Computed values

[DFT-r2SCAN] In₃Ga₃P₂Sb₃As (space group P1): cell volume per atom = 27.6 Å³ per atom
[DFT-PBEsol] Au3Ag2In4 (space group P3m1): lowest zone-center optical phonon frequency (negative if imaginary) = 26.22 1/cm
[DFT-HSE06] Y₂Se₃ (space group C2/c): formation energy from the elements = -2.15 eV per atom
[PET-MAD-S 1.6 (machine-learned potential)] W₃Al₈ (space group C2/m) (remark: without LO-TO splitting): highest optical phonon frequency at Γ = 405 1/cm
[r2SCAN+rVV10] CeRuSn (space group C2/m), (010) surface, 9.5 Å film: density of states N(E) averaged over approximately E_F ± 0.2 eV = 0.915 states/eV per atom
[PET-OMat-S (machine-learned potential)] Sc₃FeC₄ (space group Immm), (010) face, 4.3-Å-thick slab: surface energy = 1.99 J/m²
[MACE-MPA-0 (machine-learned potential)] Pt₃GaO₈ (space group R3̄m), neutral native gallium interstitial, 24 atoms per supercell, pure elements as reference (remark: doubtful: it includes the strain energy of another functional's geometry): energy of formation = -1.60 eV
[DFT-PBEsol] GaAl2PAs2 (space group Immm), (100) surface, 7.2 Å film: theoretical E_g = 0.00 eV
[SCAN] SnGe (space group P63/mmc) (remark: doubtful: it includes the strain energy of another functional's geometry): formation energy from the elements = 0.04 eV per atom
[SevenNet-0 (machine-learned potential)] Ti₂W (space group P2₁/m): formation energy from the elements = -0.17 eV per atom
[PET-OMat-S (machine-learned potential)] Au₄ZnGe (space group Fddd) (remark: doubtful: it relaxed to a cell whose proportions differ from the given one's by over 8%): cell volume per atom = 19.0 Å³ per atom
[PBEsol+D3(BJ)] BaSb₂B₂O₇ (space group R32): cell volume per atom = 13.4 Å³ per atom
[MACE-MPA-0 (machine-learned potential)] 6R-CaSi₂ (space group R3̄m), (112̄0) face, 3.9-Å-thick slab: surface energy = 0.80 J/m²
[MACE-MPA-0 (machine-learned potential)] MgCd₂SSe₂ (space group Cmc2₁), (010) face, 3.6-Å-thick slab: surface energy = 0.26 J/m²
[BEEF-vdW] Ir₃Rh₃Pt (space group R3̄) (remark: doubtful: it includes the strain energy of another functional's geometry): formation energy from the elements = 0.02 eV per atom
[DFT (LDA)] CaGaI3 (space group C2/m), (110) surface, 12.9 Å film: theoretical E_g^dir = 3.003 eV
[WC] trigonal Cs₃Bi₂Br₉, sulfur substituting for bromine (next to 2 Bi), 1 out of 18: cell spin magnetic moment = 1 μ_B, largest on-site spin moment = 0.304 μ_B
[rSCAN] Ga₃Al₃P₂As₄ (space group Pmm2): theoretical width of the largest electronic gap close to E_F = 1.704 eV, theoretical E_gap (HOMO-LUMO) = 1.704 eV
[DFT-r2SCAN] wolframite-type ScNbO₄ (space group P2/c), (110) face, 7.3-Å-thick slab: ionization potential = 6.99 eV
[MVS] HfTiNbPd (space group P4mm): density of states N(E) averaged over approximately E_F ± 0.2 eV = 0.857 states/eV per atom, avg. Fermi velocity v_F = 4.051 10⁵ m/s
[r2SCAN+D3(BJ)] InGa₃Te₃Se (space group P3m1), bismuth substituting for selenium, 1 out of 4 (remark: doubtful: the moment doesn't fit the electron count, so bands are partly filled on this k-mesh): cell spin magnetic moment = 0.562 μ_B, largest on-site spin moment = 0.051 μ_B
[optPBE-vdW] scheelite-type CaMoO4 (space group I41/a): theoretical width of the largest electronic gap close to E_F = 3.307 eV, theoretical E_gap (HOMO-LUMO) = 3.307 eV [observed: band gap = 3.87 eV (powder, optical band gap)]
[DFT (LDA)] Ni2Zr2Ge3 (space group Cmcm): density of states N(E) averaged over approximately E_F ± 0.4 eV = 0.495 states/eV per atom
[SevenNet-0 (machine-learned potential)] Ti₂IrSi₂ (space group P4/mbm), (100) face, 6.1-Å-thick slab: surface energy = 1.80 J/m²